Calculated properties

- PbCO₃ (space group R3m, No. 160): HSE06 theoretical VBM–CBM gap 4.85 eV [measured: PbCO3 (Pnma): band gap 4.4 eV]
- MgSn₄Te₅ (space group I4/m, No. 87), temperature: 600, bands: hse06, carriers: holes, doping: 19: strained cells' stresses (r2SCAN+rVV10) longitudinal modulus used as AMSET input 84 GPa
- LiMgTaO₃ (space group Imm2, No. 44): r2SCAN+rVV10 V/N 9.4 Å³ per atom
- Mg(C₂H₃O₂)₂·2H₂O (space group C2/c, No. 15): r2SCAN+rVV10 V/N 8.7 Å³ per atom
- Hg₈ZrTi₇O₂₄ (space group R3, No. 146): r2SCANh theoretical band-gap energy (incl. SOC) 2.41 eV, volumetric mass density 8.59 g cm⁻³, decomposition energy (negative if stable) 91 meV per atom
- Cd₅OS₄ (space group I4̄m2, No. 119): r2SCAN+rVV10 theoretical smallest direct band-gap energy E_g,dir 1.17 eV
- TeSe₂ (space group C2, No. 5): HSE06 theoretical smallest direct band-gap energy E_g,dir 1.25 eV
- Gd₂O₃ (space group Pnma, No. 62): r2SCAN (remark: without LO-TO splitting) highest Γ-point phonon frequency 589 cm⁻¹ [measured: Gd2O3 (Ia-3): highest zone-centre phonon 569 cm⁻¹ (powder, Raman)]
- (112̄1) hexagonal TaSi₂ surface: r2SCAN γ_surf 2.10 J/m^2
- RbTlAl₂O₄ (space group R3, No. 146): r2SCAN volumetric mass density 5.56 g cm⁻³, decomposition energy (negative if stable) 4 meV per atom, E_coh per atom 5.23 eV atom⁻¹
- YTiSbO₆ (space group P312, No. 149): r2SCAN, of the electrons alone, at long wavelengths optical anisotropy Δn 0.214, optical index n 2.072
- MgHgSe2 (space group I-42d), temperature: 300: Boltzmann equation in the hybrid HSE06 κ_l,avg (HSE06, T = 300 K) 1.26 W/(m K), smallest eigenvalue of κ_lat (HSE06, phonon BTE, T = 300 K) 1.23 W/(m K), κ_L,max/κ_L,min at room temperature (HSE06, BTE) 1.08, average phonon broadening relative to mode frequency at room temperature from the BTE with the HSE06 hybrid functional 3.83 %, coherence (tunnelling) conductivity normalised to total κ_L at room temperature (HSE06 + BTE) 7.70 %
- Mg2ZrS3 (space group P-3m1): r2SCAN+rVV10, for the best-conducting or the mean polarisation lowest plasmon resonance energy (max-conductivity or avg. polarization) 2.10 eV
- GdFeO3-type BiRhO₃: r2SCAN heat of formation -1.08 eV atom⁻¹
- BiSnTe (space group P3̄m1, No. 164): r2SCAN+rVV10 (remark: only rough, in a semimetal) ω_p,mid/ω_p,max (principal values) 0.90
- PbZrTiSnO₆ (space group R3m, No. 160): HSE06 theoretical smallest direct band-gap energy E_g,dir 3.26 eV
- Mg₂Zr₇O₁₆ (space group P1̄, No. 2), temperature: 300: Boltzmann equation in PET-MAD, on a structure that the potential relaxed and DFT didn't isotropic average of the lattice thermal conductivity κ_l at room temperature from MLP-based BTE calculations 1.54 W/(m K), BTE-calculated κ_latt in the direction of easiest heat flow at room temperature (ML interatomic potential) 1.62 W/(m K), Boltzmann-transport lattice thermal conductivity κ_l along the poorest-conducting direction at room temperature from a machine-learned force field 1.48 W/(m K), ratio of maximum to minimum directional lattice thermal conductivity at room temperature from the Boltzmann transport equation with a machine learning interatomic potential 1.10, directionally averaged lattice thermal conductivity κ_L of the isotopically pure crystal at room temperature from the phonon BTE with an ML potential 1.54 W/(m K), mean relative phonon linewidth at room temperature (BTE, machine-learning potential) 6.32 %
- TmFe4Si2 (space group Pnnm): r2SCAN heat of formation -0.41 eV atom⁻¹
- AuSbTe (space group P1̄, No. 2): HSE06 theoretical VBM–CBM gap 0.00 eV
- Ag₂HgZn₂ (space group I4mm, No. 107): r2SCAN+rVV10 V/N 16.5 Å³ per atom
- SrMg2P2 (space group P-3m1), temperature: 300: r2SCAN maximum directional lattice thermal conductivity at room temperature from the Boltzmann transport equation with r2SCAN 8.07 W/(m K), Tr(κ_L)/3 of the isotopically pure material at room temperature (BTE, r2SCAN functional) 7.61 W/(m K), 4ph scattering rate Γ_4ph normalised by the total rate for heat-carrying modes at room temperature (BTE with r2SCAN force constants) 3.8 %, cutoff MFP giving half of the total lattice thermal conductivity at room temperature by the BTE with the r2SCAN meta-GGA 51.0 nm, lattice contribution to the thermal conductivity along a at room temperature (Boltzmann transport, r2SCAN functional) 8.07 W/(m K), r2SCAN lattice thermal conductivity κ_L in the b direction at room temperature from the phonon Boltzmann equation 8.07 W/(m K)
- InGaSe₃ (space group Cc, No. 9): r2SCAN+rVV10 heat of formation -0.68 eV atom⁻¹
- Ti₃Ni₁₁H₂ (space group Cmmm, No. 65): r2SCAN heat of formation -0.33 eV atom⁻¹
- ScAl₂C₂ (space group P3̄m1, No. 164): r2SCAN+D4 K_0 171 GPa
- Pa₂BeB₁₀ (space group I4/mmm, No. 139): r2SCAN net magnetic moment μ 0.00 μB per atom
- LuMgGaO₄ (space group R3m, No. 160), temperature: 300: r2SCAN maximum directional lattice thermal conductivity at room temperature from the Boltzmann transport equation with r2SCAN 16.52 W/(m K), Tr(κ_L)/3 of the isotopically pure material at room temperature (BTE, r2SCAN functional) 15.93 W/(m K), 4ph scattering rate Γ_4ph normalised by the total rate for heat-carrying modes at room temperature (BTE with r2SCAN force constants) 5.6 %, cutoff MFP giving half of the total lattice thermal conductivity at room temperature by the BTE with the r2SCAN meta-GGA 201.9 nm, lattice contribution to the thermal conductivity along a at room temperature (Boltzmann transport, r2SCAN functional) 16.52 W/(m K), r2SCAN lattice thermal conductivity κ_L in the b direction at room temperature from the phonon Boltzmann equation 16.52 W/(m K)
- Ca₃YCuSi₇ (space group P6̄m2, No. 187), spin-orbit: if heavy: linear response in r2SCAN λ_ep 0.68
- LiNdO₂ (space group P2₁/c, No. 14): r2SCAN+rVV10 V/N 12.2 Å³ per atom
- Ge₅AsTe₄ (space group I4/mmm, No. 139): r2SCAN+rVV10 K_0 49 GPa
- SiP₄SeCl₂ (space group P2₁/c, No. 14): HSE06 theoretical smallest direct band-gap energy E_g,dir 1.50 eV, theoretical band-gap energy (incl. SOC) 1.50 eV
- GaAlH4SeSBrCl5 (space group P1): r2SCAN+rVV10 net magnetic moment μ 0.00 μB per atom
- Ba₄Sr₄PbFe₄Hf₂O₁₆Br₆ (space group P2/m, No. 10): HSE06 with spin-orbit coupling where it matters, at 300 K (remark: without spin-orbit coupling) HSE06 density-of-states hole mass m_dh 2.48 m_e